DFT results

We ran WC on Pb2SiC [P-6m2] and found that its theoretical band gap is 0.0 eV. When ilmenite-type MnNiO$_{3}$ is calculated with DFT-HSE06, the theoretical band gap is 3.1 eV. In experiments on MnNiO3 (rhombohedral, R-3), the band gap is 2.2 eV (nanostructure, UV-visible absorption). We ran DFT-HSE06 on MnZnS$_{2}$ [Cm] (biaxially strained by -1% in the (010) plane) and found that its theoretical band gap is 3.3 eV. When Mg5Sn2O7 [C2/m] is calculated with DFT-r2SCAN, the theoretical band gap is 1.3 eV. When Mo4SSe7 [P3m1] (-0.5% biaxial strain in the (0001) plane) is calculated with HSE06@PBE, the theoretical band gap is 1.0 eV. When Cd$_{4}$SSe$_{2}$Te [P3m1] (biaxially strained by +1.5% in the (0001) plane) is calculated with DFT-HSE06, the theoretical band gap is 1.0 eV. We ran WC on WTiCN [P$\bar{3}$m1] (biaxially strained by +0.75% in the (0001) plane) and found that its theoretical band gap is 0.0 eV. When Hg$_{3}$Se$_{2}$Te [P3m1] is calculated with DFT (LDA), the theoretical band gap is 0.0 eV.